Computed values

HfTiN2 in P4/mmm, -1% biaxial strain in the (001) plane by PET-OMAD-S (machine-learned potential) → V/N 10.3 Å³ per atom
Na3ScF6 in P21/c, -2% biaxial strain in the (001) plane by DFT-PBEsol → V/N 12.8 Å³ per atom; vs measured: unstrained Na3ScF6 (P21/c): volume 13.20 Å³/atom (diffraction)
1T-PtS2 in P-3m1, #164, lattice fixed to that of PtSe2 by PBE+D3(BJ) → lowest optical phonon frequency at Γ (imaginary shown as negative) 251.1 1/cm
SSeSn in Cm, #8, (100) biaxial strain, ε = -1.2% by GLLB-SC → theoretical lowest direct bandgap 1.597 eV
Fe2Ni5Pt in Pmmm, #47, (001) biaxial strain, ε = -2% by DFT-PBE → electronic density of states near the Fermi level (within about 0.2 eV) 0.821 states/eV per atom, spin polarization near the Fermi level -58.03 %, largest atomic spin magnetic moment 2.946 Bohr magnetons, strain energy 8.514 meV per atom, mean biaxial stress (tension positive) -5.744 GPa
BiCdSbSn in R3m, #160, +1.5% biaxial strain in (0001), no Poisson relaxation by PBE+SOC → electronic density of states near the Fermi level (within about 0.2 eV) 0.154 states/eV per atom
NiSnBr6 in R3 by DFT (LDA) → magnetization M 0.25 μ_B/atom
SnTiWTe6 in Cm by DFT-PBE → formation energy from the elements -0.24 eV per atom